First-principles data

Calculations on P incorporated on the Si sublattice in cubic Si4GeC3 [P-43m] (x_P = 6.25%) with DFT (PBEsol) yield a density of states within about 0.4 eV of the Fermi energy of 0.060 states/eV per atom.

Calculations on orthorhombic Na2Te(010) surface [Pnma] (film 9.6 angstroms in thickness) with PBE0@PBE yield a calculated Eg (direct) of 3.023 eV.

With DFT (PBE), we obtain for an isolated sheet of NiGa2S4 an a-axis lattice constant of 3.663 Å and an out-of-plane distance between the outermost atoms of 8.936 Å.

With DFT-LDA, we obtain for an isolated sheet of CdI2-type PtSe2 (thickness of 2 layers) an ionization potential (IP) of 5.04 eV.

Calculations on trigonal CaAl2CGe [P3m1] with DFT (PBE) yield an a-axis lattice constant of 3.846 Å and a unit-cell edge length c of 6.775 Å.

Calculations on neutral Pb on the Se site in rock-salt PbSe [Fm-3m] (supercell size: 32 atoms) with DFT (PBE) (remark: doubtful: the k-points may have missed a band edge, or a crossing of bands) yield a calculated largest gap near EF of 0.238 eV. In the lab, undoped PbSe (Fm-3m) shows a band gap of 0.27 eV (approximate).

With revPBE, we obtain for Co incorporated on the Al sublattice in rhombohedral Sc3InAlN5 [R3m] (1 in every 4 substituted) (remark: doubtful: it includes the strain energy of another functional's geometry) a substitution energy E_sub of 2.81 eV.

Calculations on the (010) surface of AlBN2 [Pmc21] (5.0 Å film) with PW91 (remark: doubtful: it includes the strain energy of another functional's geometry) yield a γ_surf of 2.63 J/m^2.

With PET-OMat-S (machine-learned potential), we obtain for orthorhombic Si3GeSn2 [Imm2] a Hill-averaged shear modulus GH of 28.81 GPa, an E_Hill of 74.16 GPa, a Poisson's ratio from the Hill-averaged bulk and shear moduli of 0.287, an estimated Vickers hardness (empirical correlation) of 4.351 GPa, a polycrystalline P-wave velocity of 4.758 km/s and a vt (polycrystal) of 2.600 km/s.

With PBEsol+D3, we obtain for orthorhombic BaCl2(001) surface [Pnma] (film 9.4 angstroms in thickness) a calculated Eg (direct) of 5.257 eV.

Calculations on orthorhombic LiBiI4(110) surface [Imma] (film 12.5 angstroms in thickness) with PBE+D3(BJ) yield an ionization potential (IP) of 6.23 eV.

With DFT-LDA, we obtain for a thin film exposing the (100) face of TiO2 (thickness t ≈ 14 Å) an electron affinity of 5.71 eV.

With r2SCAN meta-GGA, we obtain for rhombohedral ZnGeAs2(11-20) surface [R3m] (film 6.0 angstroms in thickness) a density of states within about 0.2 eV of the Fermi energy of 0.361 states/eV per atom.

Calculations on In incorporated on the Mg sublattice in orthorhombic MgScB4 [Pmmm] (1 in every 4 substituted) with DFT (PBEsol) yield a density of states within about 0.4 eV of the Fermi energy of 0.211 states/eV per atom.

With r2SCAN meta-GGA, we obtain for tetragonal ThAl4C4 [I4/m] an a-axis lattice constant of 8.223 Å and a unit-cell edge length c of 3.333 Å.

Calculations on orthorhombic GaAlAs2(100) surface [Pmn2_1] (film 8.0 angstroms in thickness) with SCAN (remark: doubtful: it includes the strain energy of another functional's geometry) yield a γ_surf of 0.79 J/m^2.

Calculations on orthorhombic Si3C2Ge(100) surface [Imm2] (film 4.8 angstroms in thickness) with DFT (PBEsol) yield an E_vac − EF of 5.20 eV.

With DFT (PBEsol), we obtain for Sn incorporated on the In sublattice in hexagonal LuPdIn [P-62m] (x_Sn = 16.7%) a density of states within about 0.4 eV of the Fermi energy of 0.513 states/eV per atom.

Calculations on a neutral C vacancy defect in 3C-SiC [F-43m] (54-atom host supercell, C-rich regime) with PBE+D3(BJ) (remark: doubtful: it includes the strain energy of another functional's geometry) yield a formation energy E_f of 4.57 eV.

Calculations on zinc-blende BP [F-43m] with HSE06 hybrid DFT yield a calculated bandgap energy of 2.02 eV. As measured, BP (F-43m) has a band gap of 2.1 eV.

Calculations on a (10-10) film of ZrN (about 8 Å thick, with W for the outermost Zr) with DFT (PBEsol) yield an E_vac − EF of 4.15 eV.

With DFT (PBE), we obtain for the (110) surface of L10 CoPt [P4/mmm] (11.3 Å film) an E_vac − EF of 4.93 eV.

Calculations on a neutral Te vacancy defect in trigonal Mo2Se3Te [P3m1] (vs. pure elements, 24 atoms/cell) with vdW-DF-cx (remark: doubtful: it includes the strain energy of another functional's geometry) yield a formation energy E_f of 2.35 eV.

With DFT-LDA, we obtain for a sheet of TiSnSe4 [P2/m] (1 layer) a density of states within about 0.2 eV of the Fermi energy of 0.218 states/eV per atom.